We ran DFT (r2SCAN) on PbHgS2 (space group P3m1, #156) (at 2 GPa) and found that its hole eff. mass (directional harmonic avg.) is 0.655 m_e. We ran DFT (r2SCAN) on TaNb5N6 (space group Amm2, #38) and found that its computed bandgap is 0.0 eV. We ran optB86b-vdW on BaCoC2O6 (space group R-3m) (spins ferromagnetic) (remark: doubtful: it includes the strain energy of another functional's geometry) and found that its E_form is -1.8 eV atom⁻¹. In the lab, unstrained WV2O6 (P42/mnm) shows a volume of 10.54 Å³/atom (diffraction). When WV2O6 (space group P42/mnm) (-1.5% uniaxial strain along [100]) is calculated with PET-OMat-S (machine-learned potential), the V/N is 11 Å^3/atom. We ran RS-DDH on C9H9ClO3 (space group P2_1, #4) (at 1 GPa) and found that its computed Eg^dir is 5.815 eV. When Ge2H6O2S (space group Cmcm, #63) (-1.5% uniaxial strain along [010]) is calculated with HSE06+D3, the V/N is 14 Å^3/atom. When Li2CdGeSe3Te (space group Cm, #8) is calculated with evGW0@PBEsol, the computed bandgap is 2.2 eV. When VWO5 (space group C2/c, #15) is calculated with MACE-MPA-0 (machine-learned potential) (remark: doubtful: it relaxed to a cell whose proportions differ from the given one's by over 8%), the V/N is 16 Å^3/atom. We ran DFT (LDA) on AuGaBrI3 (space group P1, #1) and found that its V/N is 34 Å^3/atom. When CuGaTi2O6 (space group R3, #146) is calculated with mBJ (remark: doubtful), the me* is 4.10 m_e. We ran DFT (PBEsol) on LiGaC (space group P6_3/mmc, #194) and found that its hole eff. mass (directional harmonic avg.) is 0.354 m_e, its arithmetic mean of the Voigt and Reuss shear moduli is 47.64 GPa, its Hill-averaged Young's modulus is 119.1 GPa, its elastic stiffness coefficient c11 is 281.3 GPa and its elastic stiffness coefficient c12 is 147.5 GPa. When TiMoMn4 (space group F-43m) (-0.8% biaxial strain in the (001) plane) is calculated with DFT (r2SCAN) (remark: doubtful: the average over energy may be far from the value at the Fermi level itself, and can even change the other way), the average DOS within approximately ±0.2 eV of the Fermi level is 1.439 states/eV per atom. We ran DFT (PBEsol) on UCo2Si2 (space group Fmmm, #69) and found that its net magnetic moment μ is 0.0 μ_B/atom. We ran DFT (r2SCAN) on Zn8SSe2Te5 (space group Pmm2, #25) and found that its E_form is -0.7 eV atom⁻¹. When NdIrSb (space group I4_1md, #109) (at 3 GPa) is calculated with PBEsol+SOC, the net magnetic moment μ is 1.0 μ_B/atom. We ran SCAN on γ-MoC (space group P-6m2) and found that its average DOS within approximately ±0.2 eV of the Fermi level is 0.194 states/eV per atom and its average electron speed at the Fermi level is 5.861 10⁵ m/s.